Relaxed structures from a DFT study of interstitial Ni in Y2O3 (Ia-3)

They can include metastable forms and reference structures, such as a clean host or a free molecule. Learned potentials proposed many of the starting structures, and made any amorphous part.

A periodic cell (NiO96Y64), relaxed in r2SCAN:
161
Lattice="-10.6087 -10.6087 0 -10.6087 0 -10.6087 0 -10.6087 -10.6087" pbc="T T T"
O -12.129 -12.002 -20.19
O -14.879 -14.426 -19.839
O -17.294 -16.958 -19.722
Y -13.61 -15.916 -18.565
Y -12.909 -10.609 -18.565
Ni -9.819 -10.618 -18.556
Y -15.912 -13.257 -18.22
Y -10.639 -7.895 -18.227
O -17.286 -14.867 -17.404
O -14.537 -11.652 -17.405
O -16.924 -19.71 -17.278
O -14.866 -17.402 -17.292
O -11.674 -12.123 -17.279
O -9.26 -9.449 -17.287
O -14.42 -14.536 -16.957
O -19.719 -17.259 -16.946
O -12.129 -9.215 -16.941
Y -13.257 -18.22 -15.914
Y -15.909 -15.91 -15.913
Y -18.559 -13.6 -15.914
Y -13.27 -12.925 -15.908
Y -5.282 -10.61 -15.881
Y -7.957 -8.275 -15.883
Y -10.646 -10.599 -15.849
O -14.408 -19.836 -14.859
O -17.397 -17.284 -14.861
O -12.1 -14.54 -14.869
O -9.122 -11.981 -14.852
O -14.425 -9.226 -14.865
O -11.651 -17.407 -14.537
O -16.951 -14.42 -14.536
O -14.876 -12.098 -14.536
O -9.553 -9.109 -14.496
O -11.648 -6.796 -14.531
O -14.53 -16.954 -14.42
O -19.831 -14.867 -14.417
O -9.231 -14.868 -14.424
O -11.999 -11.67 -14.396
O -6.677 -9.558 -14.41
Y -15.905 -18.561 -13.598
Y -10.606 -13.268 -13.597
Y -18.216 -15.913 -13.26
Y -12.913 -15.914 -13.261
Y -13.607 -10.606 -13.264
Y -2.998 -10.613 -13.257
Y -12.916 -5.305 -13.261
Y -8.296 -10.608 -13.247
Y -10.606 -18.559 -12.925
Y -15.906 -13.266 -12.922
Y -5.31 -13.264 -12.918
Y -10.606 -7.956 -12.906
O -11.998 -20.159 -12.123
O -9.232 -16.959 -12.098
O -14.531 -14.873 -12.101
O -17.286 -11.661 -12.111
O -6.68 -11.654 -12.098
O -11.985 -9.57 -12.104
O -9.223 -6.351 -12.104
O -11.651 -14.42 -11.985
O -20.164 -12.109 -12.023
O -9.565 -12.105 -11.981
O -14.86 -9.112 -11.992
O -4.268 -9.121 -11.986
O -6.342 -6.799 -11.985
O -11.648 -3.814 -11.991
O -12.099 -17.287 -11.653
O -17.398 -14.543 -11.659
O -6.804 -14.535 -11.654
O -14.409 -11.991 -11.662
O -3.816 -11.993 -11.656
O -12.103 -6.686 -11.654
O -9.113 -9.235 -11.636
Y -7.973 -18.236 -10.596
Y -10.605 -15.906 -10.611
Y -5.316 -15.914 -10.612
Y -13.258 -13.608 -10.607
Y -18.567 -12.944 -10.637
Y -7.956 -12.915 -10.605
Y -15.891 -10.61 -10.64
Y -10.607 -10.612 -10.607
Y -5.301 -10.613 -10.603
Y -13.252 -8.303 -10.61
Y -2.663 -8.292 -10.615
Y -7.951 -7.618 -10.607
Y -10.606 -5.319 -10.616
Y -5.301 -5.308 -10.608
Y -13.27 -3.007 -10.616
O -9.115 -14.527 -9.564
O -12.102 -11.989 -9.565
O -17.347 -9.218 -9.593
O -6.796 -9.235 -9.564
O -14.418 -6.681 -9.573
O -3.812 -6.681 -9.564
O -9.112 -3.962 -9.575
O -9.569 -17.38 -9.225
O -14.866 -14.424 -9.23
O -16.926 -12.116 -9.243
O -6.348 -12.104 -9.228
O -11.649 -9.118 -9.229
O -1.071 -9.09 -9.245
O -9.563 -6.813 -9.232
O -9.261 -1.165 -9.231
O -11.987 -14.873 -9.115
O -9.23 -11.651 -9.113
O -14.527 -9.57 -9.12
O -3.93 -9.566 -9.116
O -6.678 -6.351 -9.117
O -12.002 -4.293 -9.132
Y -10.608 -13.26 -8.3
Y -5.304 -7.961 -8.301
Y -15.889 -7.937 -8.314
Y -10.641 -2.719 -8.295
Y -8.296 -15.9 -7.954
Y -18.001 -10.608 -7.957
Y -12.913 -10.61 -7.956
Y -7.613 -10.61 -7.956
Y -8.297 -5.319 -7.958
Y -3.002 -5.302 -7.956
Y -10.607 -7.959 -7.612
Y -5.281 -2.672 -7.599
O -14.527 -11.649 -6.792
O -9.231 -9.569 -6.799
O -11.986 -6.346 -6.798
O -1.392 -6.318 -6.782
O -6.687 -4.259 -6.8
O -9.562 -14.406 -6.68
O -11.649 -12.101 -6.683
O -6.348 -9.116 -6.684
O -4.271 -6.793 -6.683
O -9.57 -3.84 -6.688
O -6.795 -11.984 -6.348
O -12.102 -9.23 -6.347
O -9.114 -6.692 -6.348
O -3.81 -3.928 -6.34
O -6.738 -1.391 -6.32
Y -10.606 -15.9 -5.298
Y -13.252 -12.916 -5.303
Y -10.607 -10.608 -5.305
Y -5.301 -10.606 -5.309
Y -7.956 -8.305 -5.307
Y -2.662 -7.602 -5.297
Y -10.604 -5.312 -5.301
Y -5.317 -5.304 -5.301
Y -7.974 -2.98 -5.318
O -9.113 -11.984 -4.275
O -6.804 -6.684 -4.259
O -1.494 -3.924 -4.26
O -9.565 -9.115 -3.931
O -6.362 -3.803 -3.932
O -4.251 -1.499 -3.92
O -11.984 -11.65 -3.809
O -6.68 -9.564 -3.814
O -3.935 -6.341 -3.806
Y -10.606 -13.263 -3.006
Y -5.31 -7.954 -2.994
Y -8.296 -10.611 -2.664
Y -7.619 -5.304 -2.652
O -3.935 -4.268 -1.499
O -6.362 -6.805 -1.373
O -9.122 -9.237 -1.058
Y -10.644 -10.617 -0.058

A periodic cell (NiO96Y64, charge -2, atomic moments summing to 1.1 μB), relaxed in r2SCAN:
161
Lattice="-10.6087 -10.6087 0 -10.6087 0 -10.6087 0 -10.6087 -10.6087" pbc="T T T"
Y -10.611 -10.611 -21.201
O -12.107 -11.967 -20.181
O -14.877 -14.438 -19.842
O -17.319 -16.958 -19.717
Y -13.553 -15.998 -18.617
Y -12.92 -10.616 -18.555
Y -15.901 -13.287 -18.219
Y -10.611 -7.954 -18.21
O -17.29 -14.883 -17.395
O -14.55 -11.665 -17.403
O -9.222 -9.54 -17.415
O -16.936 -19.752 -17.287
O -14.876 -17.427 -17.285
O -11.665 -12.091 -17.312
O -14.413 -14.56 -16.966
O -12.113 -9.222 -16.993
O -19.719 -17.283 -16.949
Y -13.258 -18.22 -15.893
Y -15.894 -15.914 -15.91
Y -10.603 -15.91 -15.876
Y -18.568 -13.616 -15.902
Y -13.256 -12.95 -15.934
Y -10.615 -10.548 -15.884
Y -7.917 -8.286 -15.92
O -17.39 -17.289 -14.858
O -9.099 -11.974 -14.868
O -14.55 -9.214 -14.914
O -14.411 -19.848 -14.849
O -12.116 -14.567 -14.842
O -11.955 -11.79 -14.559
O -11.65 -17.42 -14.493
O -16.969 -14.436 -14.524
O -14.919 -12.12 -14.533
O -9.422 -9.043 -14.546
O -11.639 -6.747 -14.547
O -14.535 -16.965 -14.407
O -19.841 -14.878 -14.409
O -9.219 -14.87 -14.397
O -6.64 -9.579 -14.408
Y -15.91 -18.573 -13.591
Y -10.609 -13.267 -13.541
Y -12.923 -5.296 -13.257
Y -18.24 -15.936 -13.24
Y -12.917 -15.926 -13.243
Y -13.883 -10.592 -13.232
Ni -11.538 -10.606 -13.245
Y -8.288 -10.614 -13.249
Y -2.994 -10.614 -13.249
Y -10.612 -7.949 -12.958
Y -10.613 -18.571 -12.897
Y -15.953 -13.287 -12.888
Y -5.304 -13.259 -12.911
O -11.987 -20.183 -12.089
O -9.237 -16.961 -12.089
O -14.542 -14.878 -12.098
O -17.323 -11.656 -12.083
O -6.639 -11.645 -12.09
O -9.236 -6.351 -12.068
O -11.643 -14.481 -11.966
O -9.409 -12.201 -11.962
O -20.189 -12.108 -11.972
O -14.932 -9.099 -11.956
O -4.254 -9.113 -11.972
O -6.339 -6.801 -11.977
O -11.663 -3.818 -11.964
O -11.947 -9.428 -11.918
O -6.795 -14.54 -11.655
O -12.133 -6.663 -11.721
O -12.104 -17.312 -11.626
O -17.42 -14.551 -11.634
O -14.544 -12.017 -11.584
O -3.802 -11.985 -11.642
O -9.089 -9.259 -11.639
Y -7.965 -18.223 -10.595
Y -10.614 -15.926 -10.587
Y -5.316 -15.916 -10.61
Y -13.244 -13.579 -10.634
Y -18.592 -12.938 -10.591
Y -7.914 -12.946 -10.575
Y -10.605 -10.699 -10.614
Y -15.94 -10.599 -10.561
Y -5.302 -10.61 -10.596
Y -2.653 -8.309 -10.592
Y -7.962 -7.63 -10.608
Y -5.299 -5.31 -10.591
Y -13.261 -2.994 -10.597
Y -13.159 -8.228 -10.467
Y -10.693 -5.397 -10.519
O -6.788 -9.234 -9.554
O -14.534 -6.694 -9.59
O -3.806 -6.688 -9.552
O -9.109 -14.562 -9.547
O -12.108 -12.04 -9.508
O -17.435 -9.233 -9.533
O -9.133 -3.944 -9.54
O -9.571 -17.42 -9.219
O -14.864 -14.422 -9.223
O -16.981 -12.118 -9.208
O -6.314 -12.094 -9.21
O -11.592 -9.263 -9.168
O -1.039 -9.113 -9.227
O -9.486 -6.823 -9.204
O -11.988 -14.891 -9.104
O -9.212 -11.711 -9.085
O -14.532 -9.564 -9.083
O -3.925 -9.564 -9.1
O -6.657 -6.345 -9.096
O -12.003 -4.185 -9.082
O -9.232 -1.043 -9.108
Y -10.609 -13.281 -8.284
Y -15.923 -7.959 -8.295
Y -5.303 -7.96 -8.283
Y -10.61 -2.646 -8.28
Y -7.636 -10.608 -7.96
Y -8.301 -15.922 -7.943
Y -18.232 -10.621 -7.927
Y -12.908 -10.629 -7.943
Y -8.298 -5.312 -7.945
Y -2.995 -5.313 -7.941
Y -10.692 -7.906 -7.657
Y -5.302 -2.664 -7.603
O -14.536 -11.676 -6.782
O -9.247 -9.568 -6.795
O -1.381 -6.35 -6.784
O -6.678 -4.266 -6.785
O -9.56 -14.422 -6.67
O -11.646 -12.118 -6.656
O -6.373 -9.117 -6.683
O -4.254 -6.813 -6.663
O -12 -6.307 -6.676
O -9.562 -3.808 -6.66
O -6.824 -12.003 -6.36
O -12.119 -9.233 -6.322
O -9.133 -6.678 -6.338
O -3.808 -3.938 -6.331
O -6.79 -1.389 -6.331
Y -13.258 -12.921 -5.292
Y -10.609 -10.605 -5.309
Y -5.351 -10.619 -5.328
Y -7.993 -8.304 -5.316
Y -5.303 -5.317 -5.298
Y -0.004 -5.303 -5.3
Y -7.967 -2.99 -5.282
Y -5.295 -0.008 -5.293
Y -2.632 -7.658 -5.247
O -6.82 -6.681 -4.262
O -1.487 -3.912 -4.259
O -9.118 -11.998 -4.249
O -9.583 -9.12 -3.916
O -6.341 -3.816 -3.919
O -4.252 -1.502 -3.915
O -11.983 -11.655 -3.793
O -6.72 -9.576 -3.81
O -3.939 -6.353 -3.796
Y -10.613 -13.279 -2.973
Y -5.345 -7.944 -2.996
Y -8.315 -10.618 -2.643
Y -7.62 -5.296 -2.643
O -3.936 -4.252 -1.49
O -6.381 -6.794 -1.375
O -9.116 -9.235 -1.033

A periodic cell (NiO96Y64, charge -3, atomic moments summing to 1.9 μB), relaxed in r2SCAN:
161
Lattice="-10.6087 -10.6087 0 -10.6087 0 -10.6087 0 -10.6087 -10.6087" pbc="T T T"
Y -10.613 -10.619 -21.208
O -12.111 -11.973 -20.192
O -14.889 -14.442 -19.853
O -17.329 -16.969 -19.724
Y -13.565 -16.008 -18.626
Y -12.916 -10.621 -18.554
Y -15.909 -13.291 -18.227
Y -10.609 -7.969 -18.216
O -17.3 -14.887 -17.404
O -14.562 -11.666 -17.417
O -9.22 -9.545 -17.429
O -16.92 -19.782 -17.311
O -14.887 -17.442 -17.292
O -11.678 -12.105 -17.32
O -19.719 -17.282 -16.971
O -14.433 -14.576 -16.986
O -12.117 -9.222 -16.997
Y -7.898 -8.277 -15.951
Y -13.264 -18.226 -15.9
Y -15.898 -15.921 -15.918
Y -10.61 -15.909 -15.878
Y -18.573 -13.625 -15.911
Y -13.279 -12.955 -15.948
Y -10.611 -5.324 -15.908
Y -10.625 -10.541 -15.832
O -14.413 -19.859 -14.859
O -17.383 -17.288 -14.869
O -12.131 -14.572 -14.863
O -9.088 -11.992 -14.937
O -14.544 -9.221 -14.914
O -14.971 -12.133 -14.55
O -12.109 -11.764 -14.569
O -9.381 -8.94 -14.585
O -11.653 -17.427 -14.501
O -16.978 -14.449 -14.533
O -11.654 -6.763 -14.548
O -14.537 -16.972 -14.418
O -19.845 -14.885 -14.414
O -9.223 -14.873 -14.41
O -6.646 -9.59 -14.424
Y -15.92 -18.589 -13.606
Y -10.633 -13.21 -13.555
Y -12.916 -15.925 -13.257
Ni -11.425 -10.611 -13.252
Y -8.366 -10.619 -13.258
Y -2.995 -10.621 -13.257
Y -12.924 -5.311 -13.262
Y -18.248 -15.953 -13.247
Y -13.823 -10.604 -13.243
Y -10.634 -8.02 -12.96
Y -10.615 -18.577 -12.906
Y -15.959 -13.288 -12.902
Y -5.311 -13.259 -12.915
O -11.988 -20.19 -12.098
O -9.24 -16.97 -12.102
O -14.55 -14.888 -12.114
O -17.335 -11.669 -12.09
O -6.646 -11.65 -12.094
O -9.241 -6.36 -12.069
O -11.658 -14.479 -11.983
O -20.195 -12.116 -11.979
O -14.977 -9.109 -11.961
O -4.251 -9.115 -11.983
O -6.338 -6.81 -11.987
O -11.668 -3.824 -11.972
O -9.373 -12.311 -11.941
O -12.09 -9.467 -11.915
O -6.79 -14.556 -11.663
O -3.804 -11.987 -11.65
O -12.148 -6.674 -11.717
O -12.103 -17.316 -11.636
O -17.428 -14.563 -11.643
O -14.538 -12.028 -11.602
O -9.076 -9.255 -11.585
Y -10.614 -10.716 -10.673
Y -7.97 -18.23 -10.605
Y -10.611 -15.921 -10.608
Y -13.249 -13.591 -10.645
Y -18.597 -12.951 -10.595
Y -7.897 -12.967 -10.564
Y -15.942 -10.608 -10.583
Y -5.313 -10.609 -10.61
Y -2.652 -8.316 -10.599
Y -7.966 -7.627 -10.61
Y -5.302 -5.317 -10.603
Y -13.268 -3 -10.604
Y -13.181 -8.245 -10.473
Y -10.696 -5.411 -10.534
O -6.78 -9.232 -9.552
O -14.549 -6.698 -9.591
O -3.807 -6.694 -9.564
O -9.11 -14.577 -9.547
O -12.114 -12.058 -9.518
O -17.445 -9.244 -9.546
O -9.139 -3.953 -9.547
O -9.579 -17.428 -9.234
O -14.862 -14.434 -9.233
O -16.985 -12.135 -9.221
O -6.299 -12.081 -9.205
O -11.594 -9.273 -9.176
O -1.037 -9.122 -9.235
O -9.491 -6.825 -9.202
O -11.986 -14.902 -9.118
O -9.211 -11.721 -9.088
O -14.54 -9.581 -9.086
O -3.922 -9.564 -9.11
O -6.654 -6.344 -9.099
O -12.015 -4.193 -9.089
O -9.239 -1.055 -9.118
Y -10.605 -13.284 -8.297
Y -15.93 -7.974 -8.307
Y -5.304 -7.966 -8.29
Y -10.619 -2.653 -8.283
Y -8.309 -15.928 -7.953
Y -12.902 -10.641 -7.958
Y -7.642 -10.61 -7.97
Y -8.303 -5.319 -7.951
Y -2.991 -5.323 -7.952
Y -18.237 -10.635 -7.934
Y -10.704 -7.91 -7.668
Y -5.304 -2.674 -7.614
O -14.532 -11.691 -6.79
O -9.25 -9.573 -6.799
O -1.379 -6.355 -6.788
O -6.673 -4.282 -6.799
O -9.568 -14.429 -6.671
O -11.643 -12.126 -6.665
O -6.378 -9.115 -6.687
O -4.253 -6.819 -6.672
O -12.012 -6.311 -6.683
O -9.569 -3.824 -6.676
O -6.834 -12.008 -6.365
O -12.123 -9.239 -6.329
O -9.139 -6.684 -6.343
O -3.806 -3.948 -6.341
O -6.783 -1.407 -6.35
Y -13.258 -12.93 -5.301
Y -10.613 -10.61 -5.32
Y -5.355 -10.625 -5.325
Y -8.001 -8.306 -5.323
Y -2.636 -7.663 -5.256
Y -5.305 -5.327 -5.304
Y -7.972 -3.009 -5.297
Y -5.307 -0.024 -5.297
O -9.122 -12.006 -4.257
O -6.826 -6.686 -4.273
O -1.486 -3.924 -4.266
O -9.591 -9.13 -3.923
O -6.338 -3.823 -3.927
O -4.249 -1.514 -3.922
O -11.985 -11.663 -3.802
O -6.732 -9.58 -3.819
O -3.945 -6.362 -3.799
Y -10.618 -13.287 -2.982
Y -5.35 -7.96 -2.997
Y -8.322 -10.625 -2.65
Y -7.629 -5.299 -2.656
O -3.938 -4.261 -1.494
O -6.389 -6.798 -1.383
O -9.118 -9.243 -1.042
Y -5.323 -5.317 -0.011

A periodic cell (NiO96Y64, charge -1, atomic moments summing to 0.5 μB), relaxed in r2SCAN:
161
Lattice="-10.6087 -10.6087 0 -10.6087 0 -10.6087 0 -10.6087 -10.6087" pbc="T T T"
O -12.122 -11.977 -20.179
O -14.878 -14.419 -19.84
O -17.289 -16.956 -19.712
Y -13.605 -15.902 -18.565
Y -12.935 -10.609 -18.565
Ni -9.691 -10.607 -18.566
Y -10.615 -7.945 -18.269
Y -15.923 -13.256 -18.223
O -17.296 -14.865 -17.402
O -14.582 -11.646 -17.405
O -16.909 -19.706 -17.274
O -14.861 -17.398 -17.29
O -11.798 -12.18 -17.271
O -9.266 -9.424 -17.254
O -14.441 -14.543 -16.956
O -12.123 -9.24 -16.951
O -19.711 -17.253 -16.949
Y -13.259 -18.216 -15.911
Y -15.92 -15.915 -15.918
Y -18.569 -13.605 -15.913
Y -13.303 -12.94 -15.893
Y -10.611 -10.671 -15.925
Y -7.965 -8.279 -15.88
O -17.401 -17.283 -14.856
O -12.111 -14.552 -14.864
O -14.428 -9.224 -14.872
O -14.395 -19.831 -14.848
O -9.111 -11.998 -14.822
O -11.66 -17.411 -14.535
O -16.952 -14.419 -14.537
O -14.901 -12.084 -14.526
O -9.554 -9.122 -14.497
O -11.651 -6.796 -14.533
O -14.539 -16.952 -14.422
O -19.837 -14.868 -14.417
O -9.233 -14.873 -14.424
O -12.001 -11.685 -14.401
O -6.67 -9.56 -14.41
Y -15.91 -18.562 -13.6
Y -10.611 -13.269 -13.599
Y -18.222 -15.913 -13.261
Y -12.923 -15.913 -13.261
Y -13.596 -10.605 -13.28
Y -8.303 -10.607 -13.254
Y -12.917 -5.304 -13.261
Y -2.987 -10.612 -13.242
Y -10.612 -18.556 -12.922
Y -15.91 -13.264 -12.921
Y -5.31 -13.266 -12.92
Y -10.606 -7.961 -12.919
O -12.001 -20.14 -12.12
O -9.233 -16.953 -12.097
O -14.539 -14.874 -12.101
O -17.279 -11.657 -12.112
O -6.687 -11.661 -12.103
O -11.984 -9.567 -12.103
O -9.229 -6.349 -12.105
O -11.66 -14.414 -11.987
O -20.163 -12.095 -12.025
O -9.573 -12.106 -11.975
O -14.849 -9.111 -11.998
O -4.292 -9.133 -11.996
O -6.344 -6.798 -11.984
O -11.651 -3.812 -11.988
O -12.11 -17.274 -11.658
O -17.401 -14.543 -11.665
O -6.802 -14.537 -11.651
O -14.394 -11.994 -11.674
O -12.103 -6.683 -11.654
O -3.819 -11.993 -11.649
O -9.119 -9.232 -11.635
Y -10.611 -21.155 -10.597
Y -7.98 -18.258 -10.569
Y -10.608 -15.905 -10.617
Y -13.259 -13.61 -10.61
Y -18.574 -12.938 -10.641
Y -7.961 -12.916 -10.61
Y -15.872 -10.611 -10.646
Y -10.61 -10.611 -10.61
Y -5.314 -10.614 -10.607
Y -13.247 -8.3 -10.613
Y -2.695 -8.277 -10.629
Y -7.96 -7.612 -10.608
Y -10.61 -5.302 -10.604
Y -5.311 -5.302 -10.604
Y -13.255 -2.991 -10.602
O -9.119 -14.518 -9.568
O -12.106 -11.99 -9.565
O -17.284 -9.208 -9.619
O -6.815 -9.232 -9.566
O -14.41 -6.677 -9.57
O -3.832 -6.674 -9.565
O -9.103 -3.963 -9.572
O -1.189 -9.037 -9.25
O -9.264 -1.183 -9.267
O -9.577 -17.349 -9.232
O -14.861 -14.428 -9.232
O -16.909 -12.12 -9.247
O -6.362 -12.106 -9.23
O -11.644 -9.115 -9.232
O -9.571 -6.809 -9.231
O -11.99 -14.87 -9.115
O -9.238 -11.648 -9.113
O -14.508 -9.571 -9.121
O -3.973 -9.571 -9.116
O -6.687 -6.352 -9.12
O -11.997 -4.276 -9.122
Y -10.611 -13.261 -8.302
Y -5.315 -7.96 -8.298
Y -15.878 -7.935 -8.317
Y -10.615 -2.663 -8.252
Y -8.303 -15.902 -7.957
Y -17.95 -10.609 -7.956
Y -12.906 -10.608 -7.956
Y -7.621 -10.608 -7.956
Y -8.303 -5.314 -7.956
Y -2.996 -5.315 -7.957
Y -10.611 -7.955 -7.61
Y -5.269 -2.673 -7.596
O -14.508 -11.647 -6.792
O -9.238 -9.569 -6.8
O -11.99 -6.347 -6.797
O -1.388 -6.332 -6.79
O -6.68 -4.261 -6.808
O -9.571 -14.407 -6.682
O -11.644 -12.102 -6.681
O -6.362 -9.111 -6.683
O -4.269 -6.798 -6.682
O -9.577 -3.868 -6.68
O -6.815 -11.985 -6.347
O -12.106 -9.227 -6.347
O -9.119 -6.699 -6.345
O -3.801 -3.931 -6.342
O -6.675 -1.4 -6.294
Y -13.247 -12.916 -5.3
Y -15.872 -10.606 -5.267
Y -10.61 -10.606 -5.303
Y -5.314 -10.603 -5.306
Y -7.961 -8.301 -5.303
Y -2.647 -7.617 -5.31
Y -10.608 -5.312 -5.296
Y -5.314 -5.301 -5.299
Y -0.001 -5.306 -5.308
Y -7.98 -2.959 -5.344
O -9.118 -11.984 -4.278
O -6.802 -6.68 -4.261
O -1.494 -3.926 -4.259
O -9.573 -9.111 -3.938
O -6.357 -3.805 -3.933
O -4.24 -1.498 -3.915
O -11.984 -11.65 -3.81
O -6.687 -9.556 -3.809
O -3.931 -6.343 -3.809
Y -10.606 -13.256 -2.994
Y -5.31 -7.95 -2.993
Y -8.303 -10.61 -2.659
Y -7.619 -5.304 -2.652
O -3.932 -4.266 -1.495
O -6.357 -6.803 -1.371
O -9.111 -9.219 -1.091
Y -5.314 -5.307 -0.005

A periodic cell (NiO96Y64, charge +1, atomic moments summing to 1 μB), relaxed in r2SCAN:
161
Lattice="-10.6087 -10.6087 0 -10.6087 0 -10.6087 0 -10.6087 -10.6087" pbc="T T T"
O -12.129 -12.006 -20.181
O -14.879 -14.428 -19.84
O -17.292 -16.954 -19.725
Y -13.62 -15.926 -18.564
Y -12.992 -10.589 -18.601
Y -15.916 -13.263 -18.223
Ni -10.255 -10.848 -18.201
Y -10.632 -7.876 -18.241
O -9.182 -9.481 -17.463
O -17.284 -14.865 -17.4
O -14.528 -11.655 -17.399
O -16.924 -19.718 -17.287
O -14.871 -17.399 -17.291
O -11.591 -12.034 -17.347
O -19.727 -17.278 -16.955
O -14.405 -14.522 -16.955
O -12.059 -9.246 -16.958
Y -13.257 -18.219 -15.911
Y -21.211 -15.901 -15.902
Y -15.902 -15.899 -15.907
Y -18.566 -13.6 -15.905
Y -13.258 -12.912 -15.92
Y -15.921 -10.613 -15.907
Y -7.92 -8.265 -15.914
Y -10.658 -10.54 -15.666
O -14.407 -19.834 -14.859
O -17.398 -17.28 -14.873
O -12.095 -14.523 -14.876
O -14.409 -9.238 -14.875
O -9.127 -11.956 -14.838
O -11.652 -17.404 -14.531
O -16.956 -14.417 -14.527
O -14.855 -12.118 -14.541
O -9.525 -9.067 -14.513
O -11.651 -6.808 -14.538
O -14.53 -16.947 -14.421
O -19.838 -14.868 -14.409
O -9.228 -14.86 -14.424
O -12.002 -11.671 -14.387
O -6.673 -9.551 -14.418
Y -15.901 -18.554 -13.601
Y -10.594 -13.283 -13.581
Y -18.218 -15.908 -13.258
Y -12.919 -15.906 -13.263
Y -2.998 -10.612 -13.256
Y -12.923 -5.307 -13.268
Y -13.627 -10.607 -13.244
Y -8.266 -10.597 -13.227
Y -10.609 -18.555 -12.914
Y -15.913 -13.263 -12.913
Y -5.309 -13.265 -12.922
Y -10.607 -7.94 -12.899
O -11.994 -20.169 -12.099
O -9.23 -16.953 -12.103
O -14.538 -14.867 -12.099
O -17.294 -11.655 -12.092
O -6.676 -11.653 -12.098
O -11.981 -9.572 -12.12
O -9.227 -6.345 -12.102
O -11.654 -14.416 -11.983
O -9.555 -12.101 -11.98
O -14.87 -9.118 -11.989
O -4.266 -9.113 -11.987
O -6.343 -6.787 -11.987
O -11.655 -3.819 -11.987
O -20.176 -12.105 -11.95
O -12.105 -17.281 -11.654
O -6.802 -14.535 -11.655
O -12.101 -6.688 -11.659
O -17.416 -14.522 -11.64
O -14.424 -11.987 -11.649
O -3.819 -11.989 -11.65
O -9.112 -9.225 -11.645
Y -7.958 -18.218 -10.608
Y -15.914 -15.906 -10.604
Y -10.608 -15.903 -10.611
Y -13.262 -13.604 -10.601
Y -18.553 -12.925 -10.606
Y -7.954 -12.918 -10.598
Y -15.903 -10.605 -10.617
Y -10.603 -10.612 -10.605
Y -5.314 -10.605 -10.612
Y -0.048 -10.603 -10.641
Y -13.259 -8.302 -10.611
Y -2.672 -8.273 -10.622
Y -7.95 -7.608 -10.607
Y -10.61 -5.328 -10.629
Y -13.283 -3.01 -10.625
O -9.115 -14.529 -9.561
O -12.102 -11.985 -9.565
O -17.384 -9.224 -9.572
O -6.805 -9.226 -9.562
O -14.421 -6.688 -9.574
O -3.818 -6.67 -9.562
O -9.125 -3.933 -9.573
O -9.566 -17.386 -9.235
O -14.873 -14.411 -9.225
O -16.955 -12.096 -9.222
O -6.343 -12.098 -9.226
O -11.652 -9.114 -9.236
O -1.069 -9.096 -9.236
O -9.563 -6.801 -9.232
O -11.988 -14.87 -9.112
O -9.23 -11.65 -9.11
O -14.531 -9.568 -9.118
O -3.95 -9.543 -9.127
O -6.683 -6.341 -9.112
O -12.013 -4.314 -9.145
O -9.251 -1.041 -9.038
Y -10.608 -13.258 -8.295
Y -15.897 -7.941 -8.311
Y -5.317 -7.945 -8.296
Y -10.645 -2.793 -8.34
Y -8.292 -15.898 -7.954
Y -12.914 -10.608 -7.952
Y -7.613 -10.607 -7.952
Y -8.296 -5.32 -7.95
Y -3.005 -5.295 -7.955
Y -18.092 -10.595 -7.946
Y -10.608 -7.96 -7.611
Y -5.293 -2.659 -7.596
O -14.529 -11.65 -6.792
O -9.229 -9.568 -6.789
O -11.986 -6.343 -6.797
O -1.39 -6.33 -6.787
O -6.696 -4.25 -6.794
O -9.562 -14.413 -6.676
O -11.649 -12.099 -6.675
O -6.343 -9.116 -6.675
O -4.264 -6.793 -6.681
O -9.588 -3.833 -6.691
O -6.795 -11.988 -6.343
O -12.099 -9.228 -6.345
O -9.111 -6.689 -6.346
O -3.815 -3.923 -6.34
O -6.77 -1.369 -6.329
Y -13.253 -12.917 -5.298
Y -15.887 -10.605 -5.282
Y -10.607 -10.607 -5.295
Y -7.957 -8.306 -5.297
Y -2.66 -7.608 -5.303
Y -10.607 -5.317 -5.296
Y -5.314 -5.297 -5.301
Y -7.976 -2.975 -5.316
O -6.796 -6.684 -4.261
O -1.489 -3.926 -4.254
O -9.111 -11.985 -4.24
O -9.562 -9.114 -3.913
O -6.364 -3.797 -3.936
O -4.254 -1.493 -3.92
O -11.982 -11.653 -3.798
O -6.676 -9.571 -3.799
O -3.925 -6.351 -3.822
Y -10.609 -13.261 -2.985
Y -5.304 -7.951 -2.996
Y -7.611 -5.302 -2.656
Y -8.301 -10.604 -2.639
O -3.935 -4.268 -1.506
O -6.351 -6.803 -1.381
O -9.131 -9.235 -1.021
Y -5.312 -5.307 -0.008
